PBE run on Cd3SSeTe [P3m1] finished: unit-cell edge length a = 4.419 angstrom, c-axis length = 10.87 angstrom
PBEsol run on PdNiGeSi [Pmn21, No. 31], point defect Al_Ge, 1 of 8 replaced finished: unit-cell edge length a = 3.414 angstrom, unit cell dimension b = 5.475 angstrom, c-axis length = 5.934 angstrom, average of the 8 shortest interatomic distances from the doping site = 2.571 angstrom, relative change in volume per atom = -0.213 %
PBE run on CuSi2P3 [P3m1, No. 156] finished: unit-cell edge length a = 3.752 angstrom, c-axis length = 9.082 angstrom, mass density = 3.189 g/cm³, mean nearest-neighbour distance = 2.248 angstrom, minimum atomic pair distance r_min = 2.178 angstrom
PBEsol run on BiSb3Te6, sheet finished: unit-cell edge length a = 4.248 angstrom, unit cell dimension b = 7.380 angstrom, out-of-plane distance between the outermost atoms = 7.399 angstrom
PBEsol run on NiTi2 [Fm-3m] finished: unit-cell edge length a = 5.769 angstrom
PBEsol run on Mg2AsCl [P3m1, No. 156], point defect Se_Cl, 11.1% Se-doped, at a (0001) biaxial strain of -1.2% (ordered structure's axes) finished: unit-cell edge length a = 3.984 angstrom, c-axis length = 6.589 angstrom, mean nearest-neighbor distance d_NN of the dopant site = 2.534 angstrom, relative change in volume per atom = 0.812 %
PBEsol run on VCo4Ni3Si4 [Pm, No. 6] finished: unit-cell edge length a = 4.921 angstrom, unit cell dimension b = 3.651 angstrom, c-axis length = 7.173 angstrom
PBEsol run on BaAu5 [P6/mmm, No. 191] (remark: doubtful: the k-mesh, or the interpolation on it, may be too coarse) finished: unit-cell edge length a = 5.697 angstrom, c-axis length = 4.563 angstrom, mass density = 14.53 g/cm³, mean nearest-neighbour distance = 2.892 angstrom, average distance from Ba to its 18 nearest neighbors = 3.529 angstrom; vs experiment: a = 5.69, c = 4.542 Å (diffraction)
PBEsol run on Mg3Zn2HgO6 [C2] finished: unit-cell edge length a = 10.27 angstrom, unit cell dimension b = 4.704 angstrom, c-axis length = 6.562 angstrom, mass density = 5.473 g/cm³, mean nearest-neighbour distance = 1.995 angstrom, β (conventional cell) = 106.8 deg
r2SCAN run on CsCo2As2 [I4/mmm], Cu substituting for Co, 1 in 10 finished: unit-cell edge length a = 3.835 angstrom, c-axis length = 14.89 angstrom, average of the 4 shortest interatomic distances from the doping site = 2.369 angstrom, relative change in volume per atom = 1.752 %
PBE run on half-Heusler yttrium platinum antimonide, vanadium at the Y position, 12.5% V-doped finished: unit-cell edge length a = 6.575 angstrom, average of the 4 shortest interatomic distances from the doping site = 2.666 angstrom, relative change in volume per atom = -1.799 %
PBEsol run on spinel cadmium thioaluminate [Fd-3m, No. 227], point defect Mg_Al, 6.25% Mg-doped finished: unit-cell edge length a = 10.27 angstrom, average of the 6 shortest interatomic distances from the doping site = 2.557 angstrom, relative change in volume per atom = 0.547 %
r2SCAN run on rock-salt hafnium nitride, point defect Se_N, 1 of 16 replaced finished: unit-cell edge length a = 4.579 angstrom, average of the 6 shortest interatomic distances from the doping site = 2.513 angstrom, relative change in volume per atom = 4.533 %
PBE run on TaW2 [Fmmm, No. 69], point defect Nb_W, biaxially strained by -1.2% in the (001) plane ({110} in cubic notation), 12.5% replaced by niobium finished: unit-cell edge length a = 3.177 angstrom, unit cell dimension b = 4.519 angstrom, c-axis length = 13.88 angstrom, average of the 14 shortest interatomic distances from the doping site = 2.967 angstrom, relative change in volume per atom = 0.697 %
PBEsol run on YSc3In3N7 [R3m, No. 160], point defect O_N (site 7 of 7), 4.76% O-doped finished: unit-cell edge length a = 3.268 angstrom, c-axis length = 55.41 angstrom, average of the 6 shortest interatomic distances from the doping site = 2.385 angstrom, relative change in volume per atom = -0.096 %
PBE run on β-MoGe2 [I4/mmm] finished: unit-cell edge length a = 3.335 angstrom, c-axis length = 8.286 angstrom, mass density = 8.695 g/cm³, mean nearest-neighbour distance = 2.691 angstrom, minimum atomic pair distance r_min = 2.680 angstrom; vs experiment: a = 3.313, c = 8.195 Å (β, X-ray diffraction), density 8.91 g/cm³ (β, MoSi2 type, X-ray)